Computed values

At the r2SCAN meta-GGA level, SnZrB₂ in P3m1, no. 156 shows a calculated E_gap of 0.00 eV. According to r2SCAN meta-GGA, Tl₂AuK in P6₃/mmc, no. 194 (nonmagnetic calculation) has a formation energy of -0.16 eV per atom. At the r2SCAN meta-GGA level, Heusler InAg₂Gd shows a mass per unit volume of 9.47 g/cm³, an energy relative to the most stable decomposition products of -20 meV/atom, an E_coh of 3.42 eV per atom and a DOS at the Fermi level of 0.33 per eV per atom. At the HSE06 hybrid DFT level, LaKS₄ in I4̄2d, no. 122 shows a calculated E_gap of 3.21 eV. According to r2SCAN meta-GGA, SnNa₃RbO₃ in C2, no. 5 has a formation energy of -1.45 eV per atom. According to HSE06 hybrid DFT, Ca3AlP3 in Pnma has a calculated minimum direct band gap of 1.53 eV. At the r2SCAN meta-GGA level, MoBeN₂ in Pnnm, no. 58 shows a calculated E_gap of 1.19 eV. At the r²SCAN+U level, Ba3MnNbO7 in I4mm shows a mass per unit volume of 6.26 g/cm³, an energy relative to the most stable decomposition products of 34 meV/atom and a DOS at the Fermi level of 0.11 per eV per atom. According to r²SCAN+U, FeAcO₃ in Pm3̄m, no. 221 has a formation energy of -2.84 eV per atom. According to r2SCAN meta-GGA, La2HgO4 in C2/m has a formation energy of -2.82 eV per atom. At the r²SCAN+U level, VCr₃Li₄O₈ in C2/m, no. 12 shows a cell volume per atom of 8.8 Å³ per atom. According to r2SCAN meta-GGA, Ga₇Pd₄Y₃ in Immm, no. 71 has a calculated E_gap of 0.00 eV. At the DFT (PBE) level, SnIr in P2₁3, no. 198 shows a cell volume per atom of 17.9 Å³ per atom. In the lab, SnIr (P63/mmc) shows a volume of 19.05 Å³/atom (diffraction). At the r2SCAN meta-GGA level, Zn₂B₂O₅ in P1̄, no. 2 (nonmagnetic calculation) shows a mass per unit volume of 4.45 g/cm³ and an E_coh of 5.44 eV per atom. According to r2SCAN meta-GGA, TaMgO₃F in Amm2, no. 38 has a cell volume per atom of 11.4 Å³ per atom. At the r²SCAN+U level, Co₃MgO₆ in C2/m, no. 12 shows a formation energy of -1.48 eV per atom. At the r2SCAN meta-GGA level, PtHgF₆ in R3̄, no. 148 shows a cell volume per atom of 12.6 Å³ per atom. At the HSE06 hybrid DFT level, ordered Cs₀.₇₅Rb₀.₂₅Pb in Pmn2₁, no. 31 shows a calculated E_gap of 0.93 eV. At the r²SCANh level, ZnSiN₂ in I4̄2d, no. 122 shows a cell volume per atom of 10.2 Å³ per atom. At the r²SCAN+rVV10 level, CrI2 in C2/m shows a cell volume per atom of 33.4 Å³ per atom. Experimentally, CrI2 (Cmc21) has a volume of 33.43 Å³/atom (diffraction). At the r²SCAN+rVV10 level, Sr2ZnN2 in I4/mmm shows a cell volume per atom of 18.7 Å³ per atom. As measured, Sr2ZnN2 (I4/mmm) has a volume of 19.24 Å³/atom (diffraction). According to r2SCAN meta-GGA, TiNbCr4 in F-43m has a net magnetization of 0.00 μB/atom. According to r2SCAN meta-GGA, VNbFe₂O₆ in R3, no. 146 has a net magnetization of 0.60 μB/atom. At the r²SCAN+U level, Ac2NiTcO6 in P21/c shows a cell volume per atom of 13.0 Å³ per atom.